ordered CsGeBr₀.₅Cl₂.₅ in No. 8 by evGW0@r2SCAN → calculated min. direct gap 4.874 eV
sodium hexachloroplumbate(IV) in No. 164 by optB86b-vdW (remark: doubtful: it relaxed to a cell whose proportions differ from the given one's by over 8%) → calculated min. direct gap 0.925 eV
InGa5Sb6 in P3m1, -1% biaxial strain in the (10-10) plane by HSE12s → calculated min. direct gap 0.366 eV, strain-induced change in total energy 2.238 meV atom⁻¹, average in-plane stress (σ_xx + σ_yy)/2 (tensile > 0) -1.218 GPa
gallium orthovanadate in No. 88 by HISS → calculated min. direct gap 5.497 eV, VRH shear modulus G 29.09 GPa, VRH Young's modulus 71.79 GPa, elastic stiffness c11 185.7 GPa, elastic stiffness c12 111.9 GPa, elastic stiffness c13 23.17 GPa
Be₃ZnSeTe₃ in No. 6 by r2SCAN meta-GGA → calculated min. direct gap 1.954 eV
RbVCl₆ in No. 216 by HSE12 → calculated min. direct gap 2.471 eV
B₃AlN₃As in No. 8 by HISS (remark: doubtful) → calculated min. direct gap 0.856 eV
Y₂ZnGeN₄ in No. 82 by GGA-PBEsol → calculated min. direct gap 2.192 eV
NaCuHgSnS₄ in No. 82 by GGA-PBEsol → calculated min. direct gap 0.176 eV
BiGaSb2S6 in R3m, on the lattice of BiInSb2S6 by M08-HX → calculated min. direct gap 3.161 eV
B₂PAs in No. 115, -1.5% isotropic strain within the (100) plane by GFN1-xTB (tight binding) → calculated min. direct gap 1.427 eV
Hg3Mg2Se5 in R3m by r2SCANh → calculated min. direct gap 0.628 eV
beryllium monoxide in No. 136, +2% isotropic strain within the (110) plane by HSE06 hybrid DFT → calculated min. direct gap 8.692 eV [expt.: unstrained BeO (wurtzite, P63mc): band gap = 10.6 eV]
LaLu3O6 in R3, on the lattice of LaY3O6 by DFT-LDA → calculated min. direct gap 3.740 eV
vacancy-ordered double perovskite Rb2SnBr6 in Fm-3m by PBE0@PBE → calculated min. direct gap 3.051 eV
BeZn3S4 in P3m1 by r2SCANh → calculated min. direct gap 3.886 eV
zircon-type lutetium(III) phosphate in No. 141, at 6 GPa by r2SCAN+SOC → calculated min. direct gap 7.164 eV [expt.: LuPO4 (I41/amd) at ambient pressure: band gap = 8.27 eV (approximate value)]
LaScTa₂O₈ in No. 5, -1% isotropic strain within the (100) plane by RS-DDH → calculated min. direct gap 5.902 eV
ordered In₀.₄Ga₀.₆P₀.₈Sb₀.₂ in No. 160 by PBE0 → calculated min. direct gap 0.990 eV
MgTiIrGa in No. 216 by DD-r2SCANH → calculated min. direct gap 1.620 eV
ordered Mg₀.₄Cd₀.₄Hg₀.₂Te in No. 160 by PBEsol+U → calculated min. direct gap 0.461 eV
ordered In₀.₅Al₀.₅Cl₃ in No. 5, -0.5% isotropic strain within the (001) plane by vdW-DF-cx → calculated min. direct gap 3.650 eV
GaBNAs in No. 187, at 1 GPa by HSE06+D3 → calculated min. direct gap 0.584 eV
Cu₂ZnSiS₂Te₂ in No. 5, +0.75% isotropic strain within the (001) plane by SCAN+rVV10 → calculated min. direct gap 1.051 eV
anhydrous magnesium chloride in No. 186 by r2SCANh → calculated min. direct gap 7.170 eV [expt.: MgCl2 (R-3m): band gap = 9.2 eV]
Rb3K2I5 in Immm by DFT-LDA → calculated min. direct gap 2.878 eV
Ag₂ScInS₄ in No. 82, +2.4% shear, axes [001] and [100] by HSE06 hybrid DFT → calculated min. direct gap 2.682 eV
K₂AgSb in No. 63, uniaxial strain ∥ [100]: -0.75% by vdW-DF3-opt1 → calculated min. direct gap 1.327 eV
ordered Cd₀.₇₅Zn₀.₂₅Te in No. 115 by evGW0@r2SCAN → calculated min. direct gap 1.818 eV
ZnIn₄P₄Se in No. 160 by RS-DDH+SOC → calculated min. direct gap 1.164 eV
8H-carborundum in No. 186, uniaxial strain ∥ [0001]: +3% by vdW-DF-cx → calculated min. direct gap 2.796 eV [expt.: unstrained SiC (cubic, F-43m): smallest direct gap = 6.0 eV (300 K)]
Mg₂LaNbO₆ in No. 87 by HSE06 hybrid DFT → calculated min. direct gap 2.982 eV